Computed values

crystal & space group & case & method & remark & atomic volume [Å3/atom] & experimental value \\
\hline
1T-TiSe2 & P-3m1 & at 4 GPa, started as P-3c1 & rev-vdW-DF2 & - & 19.8 & TiSe2 (P-3m1) at ambient pressure: volume 21.60 Å³/atom (diffraction) \\
ZrTi3O8 & Pm & -1.2% uniaxial strain along [010] & DFT-PBEsol & - & 12.0 & - \\
D019 Ti3Sn & P63/mmc & -0.75% uniaxial strain along [0001] & DFT-r2SCAN & - & 17.8 & - \\
WSe3O12 & C2 & -1% uniaxial strain along [001] & DFT-r2SCAN & - & 9.7 & - \\
GeCu2O4 & C2/c & -1% biaxial strain in the (110) plane & DFT-HSE06 & - & 10.8 & - \\
MnGe2SeTe2 & Immm & - & PET-OMat-S (machine-learned potential) & not the ground state & 25.0 & - \\
PbSnO3 & C2/m & -1.5% biaxial strain in the (001) plane & r2SCAN+rVV10 & - & 14.9 & unstrained PbSnO3 (Fd-3m): volume 15.39 Å³/atom (diffraction) \\
CoInSn & F-43m & - & DFT-PBEsol & - & 18.9 & - \\
Lu3IrCo2 & P-3m1 & - & DFT-PBEsol & - & 17.2 & - \\
Ga5NPAs3 & P1 & Cm order with 42% unlike pairs & PET-OMat-S (machine-learned potential) & - & 20.3 & - \\
C8H7BrO2 & P-1 & -2% biaxial strain in the (001) plane & rVV10 & - & 10.2 & unstrained C8H7BrO2 (P-1): volume 10.70 Å³/atom (173 K, diffraction) \\
AlGa5N5As & P3m1 & at 12 GPa & r2SCAN+rVV10 & - & 12.0 & - \\
Ba2LaBiO6 & C2/m & - & SOGGA & - & 16.6 & - \\
Ag2Li2TiS4 & I-42m & -2% uniaxial strain along [001] & DFT-PBEsol & - & 20.1 & - \\
87R-SiC & - & -1.5% uniaxial strain along [1-100] & DFT-HSE06 & - & 10.2 & unstrained SiC (R3m): volume 10.36 Å³/atom (diffraction) \\
NbAu6Ag & C2/m & -1.2% uniaxial strain along [001] & PET-MAD-S 1.6 (machine-learned potential) & - & 17.6 & - \\